Simulation summary

Formula, Space group, Theory, Remark, Calculated band gap [eV], measured
InGaB2As4, P1, DFT (r2SCAN), -, 0.43, -
fergusonite LaNbO₄, C2/c, hybrid DFT (HSE06), doubtful: the cell's symmetry or starting geometry may have kept it from a lower structure, 5.88, "band gap = 4.35 eV (monoclinic fergusonite, powder, UV-vis diffuse reflectance)"